Sr2NiTeO6 (I4/m), neutral H in an interstitial position, supercell of 30 atoms | r2SCAN meta-GGA | theoretical widest gap in the density of states around E_F: 1.033 eV | theoretical E_LUMO − E_HOMO: 0.000 eV [measured: undoped Sr2NiTeO6 (C2/m): band gap = 3.71 eV (powder, 298 K, diffuse reflectance)]
B1 SrO | PBE+D3(BJ) | theoretical widest gap in the density of states around E_F: 3.292 eV | theoretical E_LUMO − E_HOMO: 3.292 eV [measured: band gap = 5.8 eV]
SnGeSe4, neutral vacant Ge site in a sheet, supercell of 36 atoms | RPBE | theoretical widest gap in the density of states around E_F: 0.291 eV | theoretical E_LUMO − E_HOMO: 0.069 eV
Li2TaNbO6 (R-3), Hf at the Ta position, 1 in every 4 substituted | optB88-vdW | theoretical widest gap in the density of states around E_F: 2.760 eV | theoretical E_LUMO − E_HOMO: 0.000 eV
Na2LiN3O6 (Cm), neutral vacant O site (site 1 of 2), supercell of 24 atoms | RPBE | theoretical widest gap in the density of states around E_F: 1.356 eV | theoretical E_LUMO − E_HOMO: 0.641 eV
Hf3ZrO8 (I-42m), neutral vacant O site (next to 1 Hf and 1 Zr), supercell of 24 atoms | PBE0@PBE | theoretical widest gap in the density of states around E_F: 3.463 eV | theoretical E_LUMO − E_HOMO: 2.837 eV
LiCuGa2S4 (I-42m), neutral Cu on the Ga site, supercell of 32 atoms | DFT-LDA | theoretical widest gap in the density of states around E_F: 1.113 eV | theoretical E_LUMO − E_HOMO: 0.000 eV
chalcopyrite InGaP2, Al at the Ga position, 1 in every 8 substituted | HSE06@PBE | theoretical widest gap in the density of states around E_F: 2.013 eV | theoretical E_LUMO − E_HOMO: 2.013 eV [measured: undoped Ga0.5In0.5P (alloy, F-43m): band gap = 1.9 eV (298 K, direct, random alloy (disordered Ga/In))]
BiSb3Se3Te3 (P1) | PBE0 | theoretical widest gap in the density of states around E_F: 1.121 eV | theoretical E_LUMO − E_HOMO: 1.121 eV
SnGeSiN4 (Pm), Bi at the Sn position (site 1 of 2), 1 in every 4 substituted | PBE+D3(BJ) | theoretical widest gap in the density of states around E_F: 0.546 eV | theoretical E_LUMO − E_HOMO: 0.000 eV
ZrTiS4 (P-3m1), neutral Zr on the Ti site, supercell of 24 atoms | HSE03 | theoretical widest gap in the density of states around E_F: 0.853 eV | theoretical E_LUMO − E_HOMO: 0.853 eV
In5Al3P4As4 (P1), Cd at the In position (site 2 of 5), 1 in every 10 substituted | GGA-PBEsol | theoretical widest gap in the density of states around E_F: 0.509 eV | theoretical E_LUMO − E_HOMO: 0.000 eV
CuInS2 (P6_3/mmc) | GGA-PBE | theoretical widest gap in the density of states around E_F: 0.663 eV | theoretical E_LUMO − E_HOMO: 0.663 eV [measured: CuInS2 (I-42d): band gap = 1.53 eV (bulk)]
InGaAsSb (R3m) | B3LYP | theoretical widest gap in the density of states around E_F: 0.808 eV | theoretical E_LUMO − E_HOMO: 0.808 eV
In2Ga2P3As (R3m) | r2SCAN meta-GGA | theoretical widest gap in the density of states around E_F: 0.646 eV | theoretical E_LUMO − E_HOMO: 0.646 eV
Na2LiGaAs2 (Cmce), Si substituting for As (site 1 of 2), 1 in 8 | HSE06 hybrid DFT | theoretical widest gap in the density of states around E_F: 0.710 eV | theoretical E_LUMO − E_HOMO: 0.382 eV | total spin magnetic moment of the cell: 1 μ_B | largest local magnetic moment (spin contribution): 0.166 μ_B